- hexagonal Ru-Ni compound Ru3Ni [P-6m2], (11-20) slab, 8.0 Å film: DFT (r2SCAN) work function 4.4 eV
- rhombohedral Ba-Pt-In compound BaPt2In [R-3m], (11-20) slab, 9.3 Å film: DFT (PBEsol) work function 3.6 eV
- orthorhombic platinum germanide (Pt3Ge2) [Cmcm], Zr_{Pt} center (10-fold site), 1 in 18: HISS density of electronic states g(E) within roughly 0.4 eV on either side of the Fermi level 0.276 states/eV per atom
- super-Cmcm InSb: HSE12 theoretical bandgap 0.0 eV [experiment: InSb (F-43m): band gap 0.16 eV]
- Sc2C [P-3m1], Mg substituting for Sc, 1 in 18: DFT (PBEsol) substitutional energy 1.0 eV
- Li5AuO4 [C2/m], P substituting for O, 1 in 16: r²SCAN+rVV10 substitutional energy 5.4 eV
- Zr6C3N2 [C2/m], (110) surface, 14.1 Å film: DFT-LDA (remark: doubtful: it includes the strain energy of another functional's geometry) surface energy 2.7 J/m²
- rhombohedral BaSrPBr [R3m], V_{P}[0] center, 28-atom cell: PBEsol+D3 (remark: doubtful) total spin magnetic moment of the cell 0.000 μB, maximum local spin moment 0.000 μB
- monoclinic palladium telluride (Pd3Te4) [C2/m], V_{Te}[0] center (4-fold site), 28-atom cell: hybrid DFT (HSE06) density of electronic states g(E) within roughly 0.4 eV on either side of the Fermi level 0.406 states/eV per atom
- La2Ta4SiGe3C2 [I4mm]: PET-MAD-S 1.6 (machine-learned potential) transverse wave speed cT in a polycrystalline solid 2.914 km s⁻¹, Debye temperature ΘD from the average sound velocity 368.7 K
- orthorhombic Ti3Pt3Ge2Si [Imm2], (100) slab, 4.2 Å film: hybrid DFT (HSE06) E_vac − E_VBM 4.3 eV
- orthorhombic Cu2ZnGeS2Se2 [Fmm2], Ga_{Ge} center, 12.5% Ga: DFT (r2SCAN) lattice constant a 7.598 Å, lattice parameter b 7.719 Å, c lattice constant 10.95 Å, mean dopant–neighbour distance over the 4 closest atoms 2.351 Å, ΔV_atom/V_atom -0.050 %
- TiFe3Al2 [P4/mmm]: DFT (PBEsol) density of electronic states g(E) within roughly 0.2 eV on either side of the Fermi level 0.971 states/eV per atom, spin polarisation near the Fermi level -55.01 %, polycrystalline shear modulus in the Voigt-Reuss-Hill approximation 107.1 GPa, E_Hill 271.2 GPa, elastic constant C11 322.6 GPa, elastic constant C12 121.1 GPa
- tetragonal K2Mg2AsBi [P4mm]: hybrid DFT (HSE06) theoretical width of the largest electronic gap close to EF 1.195 eV, theoretical electronic gap between occupied and empty levels 1.195 eV
- tetragonal V-Ni compound V3Ni2 [I4/mmm], (001) slab, 9.5 Å film: DFT (r2SCAN) density of electronic states g(E) within roughly 0.2 eV on either side of the Fermi level 1.246 states/eV per atom
- tetragonal Rb2TaSCl5 [I4mm], N_{S} center, 1 in 4: HISS theoretical electronic gap between occupied and empty levels 2.677 eV, total spin magnetic moment of the cell 1 μB, maximum local spin moment 0.719 μB
- rhombohedral LaAgSeTe [R-3m]: r²SCAN+rVV10 hole conductivity effective mass (directional harmonic mean) 0.722 m0
- monoclinic barium zinc silicide (Ba3Zn4Si4) [C2/m], Al_{Zn} center (4-fold site), 1 in 12: hybrid DFT (HSE06) density of electronic states g(E) within roughly 0.4 eV on either side of the Fermi level 0.239 states/eV per atom
- triclinic Sn2GeSi2 [P1], P_{Sn} center (site 2 of 4), 1 in 12: PET-OMAD-S+D3(BJ) (machine-learned potential) substitutional energy 0.1 eV
- tetragonal Zr-Ni-Al compound Zr5Ni4Al [P4/m]: HSEsol density of electronic states g(E) within roughly 0.4 eV on either side of the Fermi level 0.492 states/eV per atom
- trigonal Ru-Rh compound Ru11Rh3 [P3m1], Cu_{Rh} center (site 2 of 3), 11.1% Cu: r²SCAN+SOC (remark: doubtful: the differences between the cells may be largely numerical noise or rounding) density of electronic states g(E) within roughly 0.4 eV on either side of the Fermi level 0.921 states/eV per atom
- monoclinic PbBi2TeSe3 [P2/m]: rev-vdW-DF2 formation enthalpy -0.4 eV/atom
- Co2PtPd [P4/mmm], (110) surface, 9.3 Å film: vdW-DF2 density of electronic states g(E) within roughly 0.2 eV on either side of the Fermi level 1.378 states/eV per atom, spin polarisation near the Fermi level -72.96 %, maximum local spin moment 2.014 μB
- 2H-BaNiO3 [P63/mmc], Ge_{Ni} center, 1 in 6: DFT (PBEsol) theoretical width of the largest electronic gap close to EF 1.196 eV, theoretical electronic gap between occupied and empty levels 1.196 eV